Simulation summary

Experiment gives CO3Sr (Pnma) a shear modulus of 32 GPa (strontianite (aragonite type), single crystal, 298 K, aggregate from single-crystal stiffnesses, Brillouin spectroscopy). When aragonite-type CO₃Sr is calculated with vdW-DF-cx, the polycrystalline shear modulus G is 32.0 GPa, the polycrystalline Young's modulus E is 82.1 GPa, the ν (polycrystalline) is 0.282, the elastic constant C11 is 72.3 GPa, the elastic constant C12 is 32.2 GPa and the elastic constant C13 is 44.1 GPa.
We ran HSE on GdPt in Pnma and found that its m_spin(Gd) is 7.06 μ_B.
Measurements on ScF3 (Pm-3m) find a refractive index of 1.401 (at 589 nm). We ran GGA-PBEsol on ScF3 in Pm-3m (on the r2SCAN structure) (remark: on the structure from r²SCAN, of the electrons alone, at long wavelengths) and found that its real part of the refractive index is 1.50 and its birefringence is 0.000.
Experiment gives Mn2O4Zn (I41/amd) a volume of 10.80 Å³/atom (diffraction). When spinel Mn₂O₄Zn is calculated with BLYP, the atomic volume is 11.5 Å³ per atom.
In the lab, GeS3Sn (P21/c) shows b = 10.22, c = 6.873 Å (on the paper's own axes). We ran GGA-PBE on GeS₃Sn in P2₁/c, No. 14 and found that its a-axis length is 7.928 angstrom, its cell parameter along the b axis is 10.701 angstrom, its c-axis lattice parameter is 6.923 angstrom and its interaxial angle β is 105.24 °.
In experiments on STl (STl II, α-NaFeO2 type, R-3m), the optical gap is 1.0 eV (298 K, high-pressure phase retained at ambient pressure, uncertainty 0.1 eV, optical absorption). When tetragonal STl in I4/mcm, No. 140 is calculated with HSE, the theoretical Eg^dir is 1.62 eV.
We ran r²SCAN on ZnCr2O4 in Fd-3m and found that its polycrystalline shear modulus G is 77.2 GPa, its polycrystalline Young's modulus E is 205 GPa, its ν (polycrystalline) is 0.327, its elastic constant C11 is 277 GPa, its elastic constant C12 is 158 GPa and its elastic constant C13 is 158 GPa.
Measurements on Ce2O3 (P-3m1) find a = 3.889, c = 6.054 Å (hexagonal, precipitate in Ti alloy). We ran rev-vdW-DF2 on Ce2O3 in P-3m1 and found that its a-axis length is 3.823 angstrom and its c-axis lattice parameter is 5.999 angstrom.